DFT results

When NbO(AsO₄) (space group P4/n, No. 85) is calculated with r2SCAN, the mean atomic volume is 12.6 Å^3/atom.
We ran r2SCAN on Zr₃Ru₂Pb₂ (space group I4/mmm, No. 139) and found that its mean atomic volume is 21.7 Å^3/atom.
When Hf₂NbO₂N₃ (space group Cmcm, No. 63) is calculated with HSE06, the mean atomic volume is 13.4 Å^3/atom.
We ran HSE06 on Th₃GeSi₄ (space group Amm2, No. 38) and found that its mean atomic volume is 21.8 Å^3/atom.
When BaTi₆O₁₂ (space group R3̄, No. 148) is calculated with r2SCAN, the mean atomic volume is 11.7 Å^3/atom.
We ran r2SCAN on Ho2Ni12As7 (space group P-6) and found that its mean atomic volume is 13.5 Å^3/atom.
When Ga₂GeAs₂ (space group R3m, No. 160) is calculated with r2SCAN, the mean atomic volume is 22.8 Å^3/atom.
When BaSc₂TiRu₂Ge (space group P4/nmm, No. 129) is calculated with r2SCAN, the mean atomic volume is 21.0 Å^3/atom.
We ran HSE06 on BaLa₂Co₂ThO₈ (space group P4/mmm, No. 123) and found that its mean atomic volume is 14.7 Å^3/atom.
We ran r2SCAN on Pr₁₀Ge₆O₂₇ (space group P1, No. 1) and found that its mean atomic volume is 14.0 Å^3/atom.
When Cr5Se8 (space group C2/m) is calculated with r2SCAN, the mean atomic volume is 22.9 Å^3/atom.
When Ca₂MgSn₃Te₆ (space group P3̄m1, No. 164) is calculated with HSE06+D3, the mean atomic volume is 29.8 Å^3/atom.
We ran r2SCAN on Ti2Fe4AlSb (space group P4/mmm) and found that its mean atomic volume is 12.6 Å^3/atom.
When pilsenite (Bi4Te3) (space group R-3m) is calculated with r2SCAN+D4, the mean atomic volume is 35.0 Å^3/atom. When it is measured, the volume is 34.22 Å³/atom (diffraction).
We ran r2SCAN+rVV10 on BaCu2TiS4 (space group P3121) and found that its mean atomic volume is 21.6 Å^3/atom.
We ran r2SCAN on Sc3O (space group P63/mcm) and found that its mean atomic volume is 18.3 Å^3/atom.